compound	space group	case	observed	method	remark	highest-frequency Γ mode without LO–TO splitting [cm⁻¹]
ScAl3O6	R3	-	-	MACE-MPA-0+D3(BJ) (machine-learned potential)	without LO-TO splitting	726
WSSe	P-3m1	+3% biaxial strain parallel to (0001), zero out-of-plane strain	WSSe (Janus 2H-type monolayer, P3m1): highest zone-centre phonon = 423 cm⁻¹ (monolayer, 10 K, Raman)	PBE+D3(BJ)	without LO-TO splitting	407
wurtzite LiCl	-	-	LiCl (Fm-3m): highest zone-centre phonon = 201 cm⁻¹ (film, far-infrared transmission)	PET-MAD-S 1.6+D3(BJ) (machine-learned potential)	without LO-TO splitting	381
Ca2TiSnO6	P4mm	-	-	MACE-MPA-0+D3(BJ) (machine-learned potential)	without LO-TO splitting	816
MnGe2	I4/mcm	-	-	CHGNet 0.3.0 (machine-learned potential)	without LO-TO splitting	164
CuPt-ordered Ga2PAs	R3m	+1.5% biaxial strain in the (11-20) plane	-	DFT (PBEsol)	without LO-TO splitting	339
Zr3Mg	Pm-3n	-	-	DFT (PBEsol)	without LO-TO splitting	262
H2CdSnO4	Pm	-	-	MACE-MPA-0 (machine-learned potential)	without LO-TO splitting	2463
cubic SrHfO3	Pm-3m	at 8 gigapascals	-	rSCAN	without LO-TO splitting	659
Mg3SSe2	P3m1	-	-	DFT (PBE)	without LO-TO splitting	350
ordered AlSe0.5S0.5	P-6m2	-3.6% (0001) biaxial strain	-	PBE+D3(BJ)	without LO-TO splitting	508
SnO2	P4_2/nmc	same cell size and shape as ZrO2	unstrained SnO2 (rutile, P42/mnm): highest zone-centre phonon = 779.2 cm⁻¹ (powder, Raman)	PBEsol+SOC	without LO-TO splitting	691